DFT results

formula  symmetry  system  theory  result  experiment
Hf2P  P-62m, #189  -3% biaxial strain parallel to (0001)  MACE-MPA-0 (machine-learned potential)  mean atomic volume 17 Å³/atom  -
Mg2Pd3O8  P63mc, #186  -  PBEsol  bulk modulus 136 GPa  -
FeCoNi  I4mm, #107  -  EAM (force field)  bulk modulus 155 GPa  FeCoNi (alloy, Fm-3m): bulk modulus = 177 GPa (from single-crystal sound velocities)
In5ScN6  Pmm2, #25  in the unit cell of In5AlN6  GFN1-xTB (tight binding)  minimum optical phonon frequency ω_min at the Γ point (imaginary modes negative) 40.59 cm⁻¹  -